Calculations on B1 lithium chloride with PET-OMat, harmonic, on a structure that the potential relaxed and DFT didn't (remark: without LO-TO splitting) yield an ω_max(Γ) of 170 cm^-1. As measured, LiCl (Fm-3m) has a highest zone-centre phonon of 201 cm⁻¹ (film, far-infrared transmission). With AM05, we obtain for Ti3GeC2 MAX phase (remark: without LO-TO splitting) an ω_max(Γ) of 681 cm^-1. Experimentally, it has a highest zone-centre phonon of 664 cm⁻¹ (highest Raman-active mode, A1g, Raman spectroscopy). Calculations on wurtzite CdSe (space group P63mc) with revPBE (remark: without LO-TO splitting) yield an ω_max(Γ) of 167 cm^-1. With optB88-vdW, we obtain for CuFeS2 (space group I-42d) (remark: without LO-TO splitting) an ω_max(Γ) of 362 cm^-1. Calculations on perovskite potassium magnesium fluoride with r²SCAN+rVV10 (remark: without LO-TO splitting) yield an ω_max(Γ) of 491 cm^-1. In experiments on it, the highest zone-centre phonon is 456.7 cm⁻¹ (single crystal, infrared reflectivity at room temperature). With revPBE, we obtain for rutile ZnF2 (space group P42/mnm) (remark: without LO-TO splitting) an ω_max(Γ) of 460 cm^-1. In experiments on it, the highest zone-centre phonon is 522 cm⁻¹ (rutile, B2g Raman). With hybrid DFT (HSE06), we obtain for kyawthuite (bismuth antimonate) (space group C2/c, #15) (remark: without LO-TO splitting) an ω_max(Γ) of 801 cm^-1. Measurements on it find a highest zone-centre phonon of 783 cm⁻¹ (powder, Raman). Calculations on TbMnO3 (terbium manganite) (space group Pnma, #62) with DFT (r2SCAN) (remark: without LO-TO splitting) yield an ω_max(Γ) of 649 cm^-1. In the lab, TbMnO3 (Pnma) shows a highest zone-centre phonon of 612.2 cm⁻¹ (powder, polarized micro-Raman at room temperature).